Ga5InSbAs5 [P3m1, trigonal], +2% biaxial strain in the (0001) plane by DFT-r2SCAN -> lattice parameter a 4.198 Å, c lattice constant 20.03 Å, mass per unit volume 5.212 g cm⁻³, mean distance to the closest neighbouring atom 2.481 Å, shortest In–neighbor distance in the first coordination shell 2.605 Å, maximum first-shell bond length around indium 2.825 Å
ScZr3 [Pm-3m, cubic], on the lattice of CeZr3 by DFT-PBE -> B_0 69 GPa
GaAlP2 [Pmn21] by GFN1-xTB (tight binding) -> volume per atom 21.9 A^3/atom
ZnMgO2 [Cm, monoclinic] by SevenNet-l3i5+D3(BJ) (machine-learned potential) -> E_form -2.08 eV/atom
K2SeBr6 (potassium hexabromoselenate) [Fm-3m, cubic], -0.5% uniaxial strain along [110] by rSCAN (remark: doubtful) -> electron band mass 0.35 m_e
Ni3Pd3FeMn [P-4m2, tetragonal] by PET-OMat-S (machine-learned potential) -> E_form -0.12 eV/atom
Ge5Si11 [Pm, monoclinic], -1% biaxial strain in the (001) plane by PBE+rVV10L -> electron band mass 0.27 m_e
cubic CsSnBr3 [Pm-3m], +0.8% biaxial strain in the (001) plane by DFT-PBEsol -> orientationally averaged effective hole mass (harmonic average) 0.035 m_e, mean in-plane normal stress in the tension-positive convention 0.444 GPa
TiAgCo2 [P-6m2, hexagonal] by SCAN -> magnetic moment per atom 0.68 μB/atom
PbAgCoFe [F-43m, cubic] by WC -> magnetic moment per atom 1.08 μB/atom
GaAl2Sb3 [Imm2], +0.75% uniaxial strain along [010] by MACE-MPA-0 (machine-learned potential) -> volume per atom 30.0 A^3/atom
Ge2Si2C [R3m, rhombohedral] by DFT-PBEsol -> volume per atom 16.9 A^3/atom
Pt2FeMn [Pmmm, orthorhombic] by DFT-PBE (remark: not the ground state) -> mean density of states in a window of roughly ±0.2 eV centred on E_F 0.835 states/eV per atom, ⟨v_F⟩ 3.550 10⁵ m/s, degree of spin polarisation around E_F -40.47 %, largest on-site spin moment 3.678 μB
ZnTiO3 (zinc metatitanate) [Pna21, orthorhombic] by HSEsol -> computed energy band gap 4.45 eV [experiment: ZnTiO3 (R-3): band gap 3.06 eV]
BaCuO2 [Cmmm] by DFT-PBEsol -> E_form -1.66 eV/atom
half-Heusler ScNiSb [F-43m] by MACE-MPA-0 (machine-learned potential) -> E_form -0.91 eV/atom
AgCu2Ti3 [Pmmn, orthorhombic] by MACE-MPA-0 (machine-learned potential) -> volume per atom 15.4 A^3/atom
Ti3HfO8 [C2/m, monoclinic], +1.5% shear strain between [100] and [010] by GW (G₀W₀@PBE) (remark: doubtful: differences from other cells or methods may come from unequal k-meshes, smearings or other settings) -> computed energy band gap 3.34 eV
LiC [Immm, orthorhombic], +3% uniaxial strain along [001] by GW (G₀W₀@PBE) -> computed lowest direct band-gap energy E_dir 5.514 eV
clinoenstatite (magnesium metasilicate) by DFT-PBEsol -> lattice parameter a 9.398 Å, cell length b 8.819 Å, c lattice constant 5.175 Å, mass per unit volume 3.197 g cm⁻³, mean distance to the closest neighbouring atom 1.701 Å, lattice angle β of the conventional cell 103.5 ° [experiment: a = 9.604, b = 8.81, c = 5.175 Å (293 K, powder X-ray diffraction, on the paper's own axes), density 3.2 g/cm³ (clinoenstatite)]
zinc-blende SiGe by GFN1-xTB (tight binding) -> longitudinal wave speed c_L in a polycrystal 5.965 km/s, transverse elastic wave velocity in the polycrystal 3.292 km/s, Debye temperature from elastic constants 383.2 K
HfZrN [Pm] by SCAN (remark: doubtful: it includes the strain energy of another functional's geometry) -> E_form -1.37 eV/atom
HfCr2CN2 [I4/mmm, tetragonal] by AM05 (remark: not the ground state) -> magnetic moment per atom 0.80 μB/atom
Mo2WSi6 [C222, orthorhombic], -1.5% biaxial strain in the (010) plane by HSEsol -> computed energy band gap 0.39 eV